the (1 1 0) La3CuO6 surface (P2/m) (6.3 Å thick layer) was studied in EV93, where its E_vac − E_CBM equals 3.5 eV.
Within DFT-r2SCAN, the (100) surface of Co2Pt (Pnma) (7.7 Å film) is found to have a density of states within about 0.2 eV of the Fermi energy of 0.754 states/eV per atom, a spin polarization near EF of -62.74 % and a largest atomic spin magnetic moment of 2.186 μB.
A neutral Ti interstitial in Ba2Ti2O5 (P4/mmm) (36-atom cell, from the pure elements) was studied in DFT-HSE06 (remark: doubtful: it includes the strain energy of another functional's geometry), where its E_form equals 4.5 eV.
La3O4At (P4/mmm) was studied in DFT-HSE06, where its computed widest gap in the density of states around EF equals 3.892 eV and its computed energy separation between the highest filled and lowest empty states equals 3.892 eV.
Mo_V in V2WB6 (P6/mmm) (site fraction 1/6) was studied in r2SCAN-L, where its density of states within about 0.4 eV of the Fermi energy equals 0.478 states/eV per atom.
I_S in Zr3SSe4Te (P3m1) (site fraction 1/4) was studied in r2SCAN+D3(BJ), where its a equals 3.802 Å, its unit cell dimension c equals 19.00 Å, its average of the 3 shortest interatomic distances from the doping site equals 2.977 Å and its relative change in volume per atom equals 1.938 %.
Within AM05, CaB2C2 (I4/mcm) is found to have a conduction-band effective mass of 0.52 mₑ.
Na3LaCl6 (R-3) was studied in HSE12s (remark: doubtful), where its conduction-band effective mass equals 2.91 mₑ.
Ge substituting for Ga (site 1 of 2) in Mg3Ga (R-3m) (1 in 8) was studied in MS0, where its density of states within about 0.4 eV of the Fermi energy equals 0.368 states/eV per atom.
Within DFT-r2SCAN, CsKPdH6 (F-43m) is found to have a θD^el of 172.6 K.
HfTi2Si2 (P4/mbm) was studied in DFT-r2SCAN, where its a equals 6.887 Å, its unit cell dimension c equals 3.374 Å, its ρ equals 6.856 g/cm3, its average nearest-neighbour interatomic distance equals 2.552 Å and its min. internuclear distance equals 2.408 Å.
Within DFT (LDA), Mo4S2TeSe5 (Pm) (remark: doubtful) is found to have a conduction-band effective mass of 0.63 mₑ.
A neutral B interstitial in TiNbZn4 (F-43m) (24-atom cell) was studied in DFT-PBEsol, where its density of states within about 0.4 eV of the Fermi energy equals 0.743 states/eV per atom.
ordered Cs0.5K0.5HfTe2 (Pm) was studied in DFT-r2SCAN, where its density of states within about 0.4 eV of the Fermi energy equals 0.479 states/eV per atom and its excess enthalpy over a mechanical mixture of R3m KHfTe2 and R3m CsHfTe2 equals 12.60 meV atom⁻¹.
Ni_Cu in YCu6O8Cl (Fm-3m) (site fraction 1/12) was studied in SG4, where its density of states within about 0.4 eV of the Fermi energy equals 0.513 states/eV per atom.
Within N12-SX, P substituting for N (next to 1 Ge, 1 Hf and 2 Si) in HfGe3Si2N8 (C2/m) (1 in 16) is found to have a computed widest gap in the density of states around EF of 1.471 eV and a computed energy separation between the highest filled and lowest empty states of 1.471 eV.
Within DFT-HSE06, the (11-20) InBiSe2 surface (R3m) (4.2 Å thick layer) is found to have an E_vac − E_CBM of 3.0 eV.
Within DFT-PBEsol, the (1 0 0) YRh2B2C surface (I4/mmm) (3.7 Å thick layer) is found to have a density of states within about 0.2 eV of the Fermi energy of 0.401 states/eV per atom.
Zn_Si in dihafnium silicide (Hf2Si) (I4/mcm) (site fraction 1/8) was studied in DFT-HSE06, where its density of states within about 0.4 eV of the Fermi energy equals 0.419 states/eV per atom.
Within HSE12s, Ag2Cu2In (R-3m) is found to have a density of states within about 0.2 eV of the Fermi energy of 0.268 states/eV per atom.
Within DFT-r2SCAN, Te_Se (site 2 of 3) in Ba6SSe5 (C2/m) (site fraction 1/15) is found to have an a of 8.127 Å, a b-axis length of 14.07 Å, a unit cell dimension c of 8.130 Å, an average of the 6 shortest interatomic distances from the doping site of 3.418 Å and a relative change in volume per atom of 1.153 %.
Within rev-vdW-DF2, Zr2Pd3Te10 (P-1) (remark: doubtful: the average over energy may be far from the value at the Fermi level itself, and can even change the other way) is found to have a density of states within about 0.4 eV of the Fermi energy of 0.490 states/eV per atom.
the (11-20) Ca2LaZn2Ga2 surface (R-3m) (11.1 Å thick layer) was studied in r2SCAN+D3(BJ) (remark: doubtful: the cells may differ in a second way, such as a distortion that only some of them made, so their differences needn't come from the stated change), where its workfunction equals 3.4 eV.
Neutral V_Ga in Fe4NiGa2 (R-3m) (cell size N_atoms = 28) was studied in DFT-PBEsol, where its density of states within about 0.4 eV of the Fermi energy equals 0.734 states/eV per atom, its spin polarization near EF equals -4.46 %, its net spin magnetization integrated over the cell equals 33.49 μB and its largest atomic spin magnetic moment equals 2.270 μB.
Within CHGNet 0.3.0 (machine-learned potential), the (1 1 0) surface of holmium phosphate (HoPO4) (I41/amd) (4.9 Å thick layer) is found to have a surface energy per unit area of 0.7 J/m².
Br substituting for Cl (site 1 of 2) in Cs2NbOCl5 (I4mm) (1 in 20) was studied in DFT (LDA) (remark: doubtful: it includes the strain energy of another functional's geometry), where its substitution energy E_sub equals 0.4 eV.
L12 trinickel aluminide was studied in DFT-r2SCAN, where its density of states within about 0.4 eV of the Fermi energy equals 0.619 states/eV per atom, its spin polarization near EF equals -50.73 % and its largest atomic spin magnetic moment equals 0.326 μB. When it is measured, the ordered moment is 0.075 μB (cubic Cu3Au type (L1_2), for Ni, magnetisation).
the (0 1 0) Bi2Se2Te surface (Immm) (8.7 Å thick layer) was studied in DFT-HSE06, where its computed minimum vertical band gap equals 0.818 eV. Experimentally, bulk Bi2Se2Te (alloy, R-3m) has a band gap of 0.25 eV (ARPES at 10-80 K).
Within Stillinger-Weber (force field), ordered Cd0.2Hg0.8S0.8Te0.2 (I-4m2) is found to have an average volume per atom of 27 Å³ per atom.
A neutral S interstitial in Ti3InS6 (P-3m1) (30-atom cell, from the pure elements) was studied in rVV10 (remark: doubtful: the cells may differ in a second way, such as a distortion that only some of them made, so their differences needn't come from the stated change), where its E_form equals -0.2 eV.
Within TASK, Bi_Po in Cd2SPo (I-42d) (site fraction 1/8) is found to have a net spin magnetization integrated over the cell of 0.998 μB and a largest atomic spin magnetic moment of 0.308 μB.
Within rigid-ion Morse (force field), the (001) surface of ZrSnO4 (C2/c) (3.8 Å film) is found to have a surface energy per unit area of 1.8 J/m².